Calculated properties

Task: estimate the HSE06 result for Cu2CdSnTe2Se2 (space group Fmm2) (temperature: 300).
Answer: κ_L along the highest-κ_L direction (BTE, HSE06, 300 K) 4.18 W/m·K, average isotopically pure lattice thermal conductivity at 300 K (BTE, HSE06) 3.95 W/m·K, 4-phonon scattering normalised by total scattering for heat-transporting modes at 300 K (phonon Boltzmann equation, HSE06 hybrid DFT) 16.1 %, κ-weighted median phonon MFP (HSE06, BTE, 300 K) 141.4 nm, BTE-calculated a-axis lattice thermal conductivity κ_L at T = 300 K at the HSE06 level 4.18 W/m·K and HSE06 phonon thermal conductivity in the b direction at 300 K from Boltzmann transport theory 3.98 W/m·K

Q: What does r2SCAN+rVV10 give for SnSe₃ (101) (space group P2₁/m)?
A: The specific surface energy is 0.2 J m⁻².

Q: What does r2SCAN give for Ti3Co3Ga (space group Cmcm)?
A: The theoretical density is 6.84 g cm⁻³, the decomposition energy (negative if stable) is 185 meV per atom, the atomization energy per atom is 4.72 eV atom⁻¹ and the density of states at the Fermi level is 0.60 per eV per atom.

Task: estimate the r2SCAN result for TlYSe₄ (space group P4/nbm).
Answer: atomic volume 27 Å³/atom

Q: What does Meep, on r2SCAN give for Ba2YReO6 (space group Fm-3m)?
A: The wire grid polarizer contrast ratio at 365 nm is 2.8 dB and the optical transmission through the wire-grid polarizer (WGP) at 365 nm is 91 %.

Task: estimate the r2SCAN+rVV10 result for La₃ZnCl₃ (space group Pm-3m).
Answer: atomic volume 30 Å³/atom

Task: estimate the r2SCAN result for the (0001) surface of Ca3GeN3 (space group R-3).
Answer: specific surface energy 1.0 J m⁻²

Task: estimate the r2SCAN result for Ir₂Ag (space group P-3m1).
Answer: atomic volume 15 Å³/atom

Task: estimate the Boltzmann equation in r2SCAN result for CuIn2AsS2 (space group I-4m2).
Answer: ratio of coherence conductivity κ_c to total lattice thermal conductivity κ_L at 300 K (BTE with the r2SCAN functional) 1.47 % and mean relative phonon linewidth at 300 K (r2SCAN) 2.4 %

Task: estimate the r2SCAN result for Eu₂SbI (space group R-3m).
Answer: bulk modulus B 24 GPa

Task: estimate the derived from AMSET without the carriers' screening of phonons (r2SCAN's bands fitted to HSE06's, with spin-orbit coupling), and from the phonons' Boltzmann equation (r2SCAN) result for La(CN₂)Cl (space group P2₁/m).
Answer: maximum n-type thermoelectric figure of merit at 900 K (κ_L scaled from 300 K) 0.223

Task: estimate the r2SCAN result for ZrRh (space group Pnma).
Answer: atomic volume 18 Å³/atom
In experiments on it, the volume is 19.66 Å³/atom (diffraction).